MgBiO$_{3}$ (R$\bar{3}$), +2% biaxial strain parallel to (10$\bar{1}$0), zero out-of-plane strain by HISS -> calculated minimum direct energy gap 2.916 eV, strain energy 11.15 meV per atom, ⟨σ$_{∥}$⟩ (tension positive) 6.475 GPa
magnesium dihydride (MgH$_{2}$) (Pnma) by HSE06 -> calculated minimum direct energy gap 4.380 eV
CaC2-type barium dioxide, -4.5% biaxial strain parallel to (110), zero out-of-plane strain by r²SCAN -> calculated minimum direct energy gap 2.666 eV
2H-copper(I) aluminate by PBEsol -> calculated minimum direct energy gap 2.533 eV
Al$_{4}$NP$_{2}$As (P$\bar{4}$m2) by SCAN0 -> calculated minimum direct energy gap 2.570 eV
BeAl2Te3Se (P1), -3% uniaxial strain along [100] by HSE06 -> calculated minimum direct energy gap 2.411 eV
Y2In2AlN5 (R-3m) by LDA (VWN) -> calculated minimum direct energy gap 1.648 eV
bismuth chromite (BiCrO$_{3}$) (R3c) by HSE06 -> calculated minimum direct energy gap 3.789 eV, largest single-site spin moment (m$_{max}$) 2.823 μB; vs experimental value: BiCrO3 (monoclinic distorted perovskite, C2/c): ordered moment = 2.55 μB (powder, for Cr, neutron diffraction)